Computed values

crystal & space group & case & experiment & functional & remark & theoretical band gap [eV] \\
\hline
tetragonal Cd3P2 & - & structure from r2SCAN relaxation & band gap = 0.56 eV (tetragonal, low temperature, from Kane-model analysis, optical measurements) & r2SCANh & - & 0.8 \\
trigonal SrBi2O6 & P-31m, no. 162 & structure from r2SCAN relaxation & optical gap = 2.0 eV (diffuse reflectance) & mTASK & - & 2.6 \\
antifluorite Rb2O & Fm-3m & - & - & HSEsol & - & 2.8 \\
α-Zn3P2 & P42/nmc, no. 137 & - & band gap = 1.5 eV & HSE & - & 1.1 \\
monoclinic Ca5(BO3)3F & Cm, no. 8 & - & - & GGA-PBE & - & 4.3 \\
monoclinic CdP4 & P21/c, no. 14 & structure from r2SCAN relaxation & band gap = 0.91 eV & LC-ωPBE & - & 5.3 \\
rock-salt CaSe & Fm-3m & on the r2SCAN+rVV10 structure & band gap = 3.85 eV & B3LYP & - & 3.5 \\
In2BP3O12 & P63/m & on the r2SCAN structure & - & HSE & - & 6.1 \\
RbOs2O6 β-pyrochlore & - & - & band gap = 0 eV (a metal, no gap) & GGA-PBEsol & - & 0.0 \\
triclinic NbI5 & P-1, no. 2 & lattice parameters and atomic positions from r2SCAN+rVV10 & NbI5 (phase not stated): band gap = 1.0 eV & HISS & - & 1.5 \\
tetragonal Na2MnGe2Se6 & I4/mcm, no. 140 & - & optical gap = 1.93 eV (an indirect gap, at an unstated temperature, by UV-vis-NIR spectroscopy) & MS2 & - & 1.6 \\
monoclinic KCu4AsS4 & P21, no. 4 & structure from r2SCAN relaxation & - & B3LYP & it relaxed far from the starting structure & 2.7 \\
rhombohedral LuFe2O4 & R-3m, no. 166 & - & optical gap = 0.5 eV (roughly, the onset of charge transfer from Fe²⁺ to Fe³⁺, at an unstated temperature, from optical transmittance, on a single crystal) & r2SCAN+U & - & 1.2 \\
triclinic KAg2SbS3 & P-1, no. 2 & - & - & RPBE & - & 1.8 \\
chiolite (Na5Al3F14) & - & - & - & optB88-vdW & - & 6.8 \\
omeiite (OsAs2) & - & structure from r2SCAN relaxation & optical gap = 0.9 eV (298 K, approximate, diffuse reflectance) & r2SCAN with its own U and V & - & 1.1 \\
tetragonal BaMoO4 & - & structure from r2SCAN relaxation & optical gap = 4.3 eV (scheelite, powder, solid-state synthesis at 900 C, crystallite size 154 nm, UV-Vis absorption) & LAK & - & 4.6 \\
CdI2-type CoI2 & - & - & - & HSE & - & 2.8 \\
tetragonal Tl4CdI6 & P4/mnc, no. 128 & - & band gap = 2.8 eV & r2SCAN-L & - & 2.5 \\
orthorhombic Pd(IO3)2 & Pbca, no. 61 & - & - & HSE06+D3 & - & 2.9 \\
orthorhombic ZnSiN2 & Pna21 & on the r2SCAN structure & - & G₀W₀@r2SCAN, plus r2SCAN's shift by spin-orbit coupling & - & 5.2 \\
trigonal MgBr2 & P-3m1, no. 164 & - & band gap = 8.2 eV & MS2 & - & 5.4 \\
orthorhombic MnSO4 & Cmcm, no. 63 & - & - & r2SCAN0 & - & 7.3 \\
monoclinic NiWO4 & - & - & band gap = 2.97 eV (wolframite) & HSE06, corrected for spin-orbit coupling & - & 4.0 \\